{"formula": "LiAgB2", "sg": "No. 160", "xc": "DFT-PBEsol", "magnetic moment [μB/atom]": 0.00}
{"formula": "TaNS", "sg": "No. 59", "xc": "hybrid DFT (HSE06)", "calculated least direct gap [eV]": 1.66}
{"formula": "sodium azide (NaN3)", "sg": "No. 166", "xc": "DFT (r2SCAN)", "electronic permittivity": 2.27, "lowest optical vibration [cm⁻¹]": 124, "highest vibration at Γ, with the longitudinal shift [cm⁻¹]": 2273, "polar coupling factor 1/ε∞ − 1/ε0": 0.222, "expt.": "electronic permittivity = 2.2"}
{"formula": "MgGa2S4", "sg": "P-3m1", "xc": "optB86b-vdW", "volume [Å³/atom]": 20.9, "expt.": "MgGa2S4 (C2/c): volume = 20.81 Å³/atom (diffraction)"}
{"formula": "SrLaCu2O6", "sg": "No. 225", "xc": "DFT (r2SCAN)", "density [g/cm³]": 6.67, "energy above competing phases [meV/atom]": 53, "cohesive energy [eV/atom]": 4.97, "states at Fermi level [per eV per atom]": 0.21}
{"formula": "Zr3SnO8", "sg": "P2", "xc": "DFT (r2SCAN)", "electronic permittivity by r2SCAN": 4.56}
{"formula": "SrCdSn2O6", "sg": "No. 146", "xc": "DFT (r2SCAN)", "hole mass in the heaviest direction [mₑ]": 6.15, "holes' distance to the next band at their edge [eV]": 0.16, "electrons' least distance to the next band, among the states near their edge [eV]": 3.03, "holes' least distance to the next band, among the states near their edge [eV]": 0.00, "distance from the electrons' edge to the other spin's [eV]": 0.00, "distance from the holes' edge to the other spin's [eV]": 0.00}
{"formula": "LiSc2CoC4", "sg": "No. 71", "xc": "DFT (r2SCAN)", "density [g/cm³]": 4.01, "energy above competing phases [meV/atom]": 110, "cohesive energy [eV/atom]": 5.87, "states at Fermi level [per eV per atom]": 0.24}
{"formula": "ScZr5Sn2", "sg": "No. 139", "xc": "DFT (r2SCAN)", "magnetic moment [μB/atom]": 0.00}
{"formula": "Na3TbTl4", "sg": "No. 155", "xc": "DFT (r2SCAN)", "density [g/cm³]": 8.28, "states at Fermi level [per eV per atom]": 0.422}
{"formula": "AgIn2Te3I", "sg": "No. 1", "xc": "hybrid DFT (HSE06)", "calculated least direct gap [eV]": 1.64, "calculated band gap with spin-orbit coupling [eV]": 1.42}
{"formula": "aluminium metaborate (AlB3O6)", "sg": "No. 45", "xc": "r²SCAN+rVV10", "volume [Å³/atom]": 9.2}
{"formula": "BaSbF", "sg": "P4/nmm", "xc": "r²SCAN+rVV10", "magnetic moment [μB/atom]": 0.00}
{"formula": "delafossite CuRhO2", "xc": "DFT (r2SCAN)", "formation energy [eV/atom]": -0.79}
{"formula": "(H3O)BF4", "sg": "No. 146", "xc": "r²SCAN+rVV10", "volume [Å³/atom]": 11.0, "expt.": "(H3O)BF4 (P-1): volume = 9.84 Å³/atom (diffraction)"}
{"formula": "barium hydride nitride (Ba2NH)", "sg": "No. 166", "xc": "r²SCAN+rVV10", "shear modulus [GPa]": 21.6, "Young's modulus [GPa]": 54.2}
{"formula": "D019 Ti3Ga", "sg": "No. 194", "xc": "DFT (r2SCAN)", "plasma energy in r2SCAN [eV]": 2.50, "resistivity at 300 K of a square wire 8 nm wide in r2SCAN [μΩ cm]": 40.0, "phonon-limited resistivity at 77 K by Ziman's formula in r2SCAN [μΩ cm]": 5.64, "rise of the phonon-limited resistivity with temperature at 300 K in r2SCAN [% per K]": 0.38, "Drude lifetime of the electrons at 300 K in r2SCAN [fs]": 15.2, "ratio of the highest to the lowest resistivity by direction": 2.89}
{"formula": "ThNi4Zn", "sg": "No. 187", "xc": "DFT-PBEsol", "calculated band gap [eV]": 0.00}
{"formula": "thortveitite-type Ca2As2O7", "sg": "C2/m", "xc": "G0W0 with spin-orbit coupling", "calculated band gap [eV]": 6.99}
{"formula": "K3Au2Hg", "sg": "No. 63", "xc": "r²SCAN+rVV10", "density [g/cm³]": 6.00, "energy above competing phases [meV/atom]": -4, "cohesive energy [eV/atom]": 2.13, "states at Fermi level [per eV per atom]": 0.29}
{"formula": "ThAuSb", "sg": "No. 129", "xc": "DFT (r2SCAN)", "magnetic moment [μB/atom]": 0.00}
{"formula": "lithium zinc arsenide (LiZnAs)", "sg": "No. 186", "case": "gap: HSE06, wavelength: 1550, thickness: 500", "xc": "r²SCAN with independent particles and HSE06's gap, at 1550 nm", "refractive index at 1550 nm, if that lies below the direct gap": 3.38, "birefringence at 1550 nm, if that lies below the direct gap": 0.145}
{"formula": "ThAuGe", "sg": "P3m1", "xc": "DFT-PBEsol", "logarithmic mean energy of the phonons that couple [meV]": 7.8, "London penetration depth without defects [nm]": 78, "coherence length without defects [nm]": 94, "spread of the superconducting gap over the Fermi surface [%]": 56, "product of λ and the phonons' mean square energy [meV²]": 71}
{"formula": "LuMg2Ni", "sg": "Cmcm", "xc": "DFT (r2SCAN)", "mean absorption of a small sphere in water from 700 to 1350 nm [μm² per μm³]": 3.6, "mean absorption of a small sphere in water from 400 to 700 nm [μm² per μm³]": 16.5}